DFT results

AlB2-type ScB2 [P6/mmm] | DFT (r2SCAN) | elastic constant C66: 233 GPa
Ag2GeS3 [No. 36] | vdW-DF2 | calculated least direct gap: 0.29 eV [experiment: smallest direct gap = 2.13 eV (powder, UV-vis diffuse reflectance)]
altaite (lead(II) telluride) | rev-vdW-DF2 | bulk modulus: 41 GPa [experiment: bulk modulus = 41.3 GPa (cubic, from single-crystal elastic constants)]
CaO (quicklime) | AM05 | volume: 13.6 Å³ per atom [experiment: volume = 13.92 Å³/atom (300 K, diffraction)]
fayalite (ferrous orthosilicate) | revPBE (remark: in its own antiferromagnetic order) | net magnetic moment: 0.00 μB per atom
cesium hexaiodostannate double perovskite, geometry from r2SCAN plus rVV10 nonlocal correlation | QSGW with the vertex | calculated least direct gap: 1.73 eV
B19 TiPt [Pmma] | PBE0 | volume: 15.4 Å³ per atom [experiment: TiPt (Pm-3m): volume = 16.26 Å³/atom (diffraction)]
KI [Fm-3m] | PBE0 (remark: without LO-TO splitting) | highest zone-center phonon frequency: 91 cm⁻¹ [experiment: KI (Fm-3m): highest zone-centre phonon = 101 cm⁻¹ (film, far-infrared transmission)]
Ga4S7Sn [No. 7], structure from r2SCAN relaxation | G₀W₀@r2SCAN, plus r2SCAN's shift by spin-orbit coupling | calculated band gap: 3.74 eV [experiment: band gap = 3.1 eV (monoclinic)]
α-magnesium hydride [No. 136] | r2SCAN0 | volume: 9.9 Å³ per atom [experiment: volume = 10.27 Å³/atom (diffraction)]
FeAl2O4 (iron(II) aluminate) [No. 227] | rVV10 | lattice constant a: 8.232 Å [experiment: a = 8.136 Å (spinel)]
B20 GeRu | DFT (PBE) | volume: 14.7 Å³ per atom
CrB-type NiPr | vdW-DF2 | lattice constant a: 3.941 Å | lattice constant b: 10.933 Å | lattice constant c: 4.511 Å [experiment: a = 3.831, b = 10.543, c = 4.369 Å (diffraction, on the paper's own axes)]
Ca4GdO(BO3)3 [Cm] | BEEF-vdW | bulk modulus: 93 GPa
hexagonal terbium indate [No. 185] | HSEsol | formation energy: -2.75 eV per atom
BaMgF4 (barium magnesium fluoride) [No. 36] | optB86b-vdW | volume: 14.6 Å³ per atom [experiment: volume = 14.43 Å³/atom (10 K, diffraction)]